At the r²SCAN level, monoclinic barium aluminum zirconium oxide BaAl2ZrO6 (space group P2_1/c, #14) (+1.2% biaxial strain parallel to (001)) shows a lattice parameter a of 5.584 Å, a b of 5.261 Å, a length of lattice vector c of 10.46 Å, a volumetric mass density of 4.546 g/cm^3, an average nearest-neighbour interatomic distance of 1.873 Å and a minimum first-shell distance around Zr of 2.010 Å. According to GLLB-SC, rhombohedral yttrium selenide Y2Se3 (space group R-3, #148) has an effective mass of electrons of 0.82 mₑ. At the rVV10 level, CO2-I (pressurized to 4 GPa) shows an effective mass of electrons of 0.77 mₑ. According to HSE06, monoclinic Y4FeRuCo2 intermetallic (space group Pm, #6) (-0.75% biaxial strain parallel to (010)) (remark: doubtful: the cells may be in different spin or electronic states, so their differences needn't come from the stated change) has a total magnetic moment per atom of 0.58 μB/atom. According to PBEsol, trigonal CaSrZn2Sn2 intermetallic (space group P-3m1, #164) has a formation energy of -0.54 eV per atom. According to PBEsol, cubic Mn2CoSn intermetallic (space group F-43m, #216) (remark: doubtful) has a computed energy band gap of 0.00 eV. At the HSE06 level, Cr3Si-type Nb3Al (ε = -1.5% along [001], all other strain components zero) shows a N(E) within ~0.2 eV of E_F of 1.061 states/eV per atom, an E_strain of -0.263 meV/atom and a uniaxial stress (+ tensile, − compressive) of -2.092 GPa. According to DD-r2SCANH, α-KrF2 (space group I4/mmm) (at 4 GPa) has a computed energy band gap of 7.36 eV. According to PBEsol, trigonal bismuth ruthenium scandium oxide Bi3RuSc2O9 (space group P-3m1, #164) has a N(E) within ~0.4 eV of E_F of 0.337 states/eV per atom, a spin polarisation in the vicinity of the Fermi level of -41.23 % and a maximum site-projected spin moment of 0.770 μ_B. According to rVV10+U, trigonal LaMnSbO6 (space group P312, #149) (remark: without LO-TO splitting) has a top zone-centre optical mode of 641 cm^-1. At the HSE06 level, orthorhombic cesium rhodium nickel sulfide Cs2Rh2NiS4 (space group Cmme, #67) (-2.4% biaxial strain parallel to (001)) shows a lattice parameter a of 9.720 Å, a b of 14.85 Å, a length of lattice vector c of 6.209 Å, a volumetric mass density of 4.882 g/cm^3, an average nearest-neighbour interatomic distance of 2.482 Å and a minimum first-shell distance around Cs of 3.302 Å. According to HSE06, α-Zn3P2 (-2% biaxial strain parallel to (001)) has a V/N of 18.3 Å^3/atom. Experimentally, unstrained Zn3P2 (P42/nmc) has a volume of 18.59 Å³/atom (diffraction). At the PBEsol level, tetragonal BaLuTe2F (space group P4/mmm, #123) shows a C33 of 143.8 GPa, a C44 of 18.42 GPa, a Poisson's ratio ν_H in the Hill approximation of 0.261, a longitudinal sound velocity v_l (polycrystalline) of 3.745 km/s, an aggregate shear-wave velocity V_S of 2.131 km/s and a θ_D^el of 227.9 K. At the LDA level, NaBrF2 (space group R-3m) (at 5 GPa) shows an effective mass of electrons of 0.71 mₑ. At the HSE06 level, monoclinic magnesium beryllium lead sulfide MgBePb4S6 (space group Cm, #8) shows a formation energy of -0.74 eV per atom. At the HSE06 level, C4H7I2NTe2 (space group Cc) (remark: doubtful) shows an effective mass of electrons of 3.63 mₑ. At the r²SCAN level, Ca2CrO4 (space group I4/mmm) (spins alternating (110) planes) shows a total magnetic moment per atom of 0.00 μB/atom. According to GFN1-xTB (tight binding), monoclinic Ga6AlInAs7Sb (space group Cm, #8) has a V/N of 24.3 Å^3/atom. According to HSE06, orthorhombic In2GeS (space group Pmn2_1, #31) (pressurized to 1.5 GPa) has a computed energy band gap of 0.00 eV. At the PBEsol level, CdAuSb (space group P63mc) shows a V/N of 23.1 Å^3/atom. At the LDA level, tetragonal Nb3MoRu2 intermetallic (space group P4/mmm, #123) (+2% biaxial strain parallel to (001)) shows a computed energy band gap of 0.00 eV. At the PBEsol+DMFT level, orthorhombic titanium iridium silicide TiIrSi (space group Pnma, #62) (under uniaxial strain of +0.5% in the [001] direction) shows a largest screened d-shell local moment in the paramagnetic phase of 0.184 μ_B, a maximum equal-time d-shell moment of 1.603 μ_B and a quasiparticle mass enhancement 1/Z of 1.143. At the r²SCAN level, monoclinic Ca2Pd6Ga intermetallic (space group C2/m, #12) (under uniaxial strain of +2% in the [100] direction) shows a V/N of 18.2 Å^3/atom. According to HSE06, trigonal CV2 (space group P-3m1, #164) (-1% biaxial strain parallel to (11-20)) (remark: doubtful: the average over energy may be far from the value at the Fermi level itself, and can even change the other way) has a N(E) within ~0.2 eV of E_F of 0.295 states/eV per atom.